Simulation summary

## HfZr2VN4 (C2), spins ferromagnetic
r2SCAN+rVV10 results
magnetic moment: 0.26 μB per atom

## FeIr8 (I4/mmm), +3% biaxial strain in the (001) plane, other dimensions held
r²SCAN results
magnetic moment: 0.22 μB per atom

## Mn2Ni2Au (P4/mbm, #127)
HISS results
magnetic moment: 1.85 μB per atom

## CrTe2 (Pnnm, #58), -0.5% (001) biaxial strain
HSE06 results
remark: not the ground state
magnetic moment: 0.00 μB per atom
experiment: unstrained CrTe2 (P-3m1): saturation moment per atom 0.5667 μB

## K2PuCl6 (P-3m1, #164)
PBEsol results
magnetic moment: 0.44 μB per atom

## elpasolite Cs2NaSmCl6
PBEsol results
magnetic moment: 0.50 μB per atom

## CoPt6Ni5 (Cmmm, #65)
TASK results
magnetic moment: 0.77 μB per atom

## Sn2NiF6 (P-3, #147), magnetic moments reversed on every other (10-11) plane
r2SCAN+rVV10 results
magnetic moment: 0.00 μB per atom

## SrVF6 (R-3m, #166), magnetic moments reversed on every other (0001) plane
optB88-vdW results
magnetic moment: 0.00 μB per atom

## Sr3TiFe2O9 (P4/mmm, #123), +1.6% [110] uniaxial strain
WC results
magnetic moment: 0.45 μB per atom

## C38-type MnAlGe, -0.5% [100] uniaxial strain
PBEsol results
magnetic moment: 0.59 μB per atom
experiment: unstrained MnAlGe (Cu2Sb type, P4/nmm): saturation moment per atom 0.567 μB

## VOCl, 2D slab, +1.2% equibiaxial in-plane strain
WC results
magnetic moment: 0.67 μB per atom

## TiW2CrCo8 (P3m1, #156)
r²SCAN results
magnetic moment: 1.41 μB per atom

## VCu3 (P6_3/mmc, #194)
mBEEF results
magnetic moment: 0.00 μB per atom

## W2Co2Ni3 (Cmmm, #65), 120° spin spiral
r²SCAN results
magnetic moment: 0.00 μB per atom

## fcc Fe (Fm-3m, #225), -1% [110] uniaxial strain
LDA results
magnetic moment: 2.37 μB per atom
experiment: Fe (fcc, Fm-3m): saturation moment per atom 2.5 μB (film, metastable fcc, epitaxial, high-spin, lattice constant 3.65 A)